Computed values

CdSr₂AsSb [#36], +1.5% (010) biaxial strain
functional: DD-r²SCANH
calculated Eg: 1.06 eV

GaAlSe₅ [#82], pressurized to 0.5 GPa
functional: HSE12s
calculated Eg: 2.40 eV

Pd₃V [#221]
functional: HISS
remark: not the ground state; doubtful; without LO-TO splitting
top zone-centre optical mode: 212 cm^-1

AlAsS₃Se [#1]
functional: GGA-PBEsol
εs: 9.8

Ga₂ZnCoLa [#119]
functional: GGA-PBEsol
C13: 79.31 GPa
C33: 114.2 GPa
C44: 35.27 GPa
max. atomic spin moment ms: 0.954 μB
Poisson's ratio (Voigt–Reuss–Hill average): 0.345
aggregate compressional wave velocity VP: 4.288 km s⁻¹

NbWRu6Si4 [I4/mmm], +0.5% uniaxial strain along [001]
functional: PET-OMAD-S (machine-learned potential)
remark: without LO-TO splitting
top zone-centre optical mode: 404 cm^-1

MnNiCu2 [I4/mmm]
functional: GGA-PBEsol
net spin moment: 1.02 Bohr magnetons per atom

Ga4B3As7 [R3m]
functional: HSE
calculated direct gap Eg,dir: 0.915 eV
hole eff. mass (directional harmonic avg.): 0.175 m0

Ga₃RuMg₃Ge₂ [#189]
functional: MACE-MPA-0 (machine-learned potential)
remark: without LO-TO splitting
top zone-centre optical mode: 202 cm^-1

alpha-diplatinum silicide, +2% strain applied along the [001] axis
functional: r²SCAN
ρ(300 K): 4.2 uOhm cm
experiment: Pt2Si (I4/mmm): resistivity = 35.2 μΩ cm (film, 295 K, four-point probe)

ZnCu₂SiS₃Se [#8]
functional: r²SCAN+SOC
effective mass of electrons: 0.21 m0

B₂Al₄P₅As [#156]
functional: CHGNet 0.3.0 (machine-learned potential)
wavenumber of the lowest-lying optical phonon at the Brillouin zone centre (negative if imaginary): 22.29 cm^-1

HfW [Fd-3m]
functional: r²SCAN+SOC
V/N: 18.1 Å³ per atom

NiZrGe [#186]
functional: PET-OMat-S (machine-learned potential)
V/N: 16.1 Å³ per atom

1T-platinum disulfide, biaxially strained by +3% in the (101̄0) plane, cell otherwise fixed
functional: optB88-vdW
energy relative to the unstrained structure: 13.73 meV atom⁻¹
average in-plane stress (tensile positive): 3.570 GPa

Ga₂S₃ (gallium(III) sulfide) [#44]
functional: GW (G0W0@r²SCAN)
calculated direct gap Eg,dir: 3.193 eV
experiment: Ga2S3 (Cc): band gap = 3.2 eV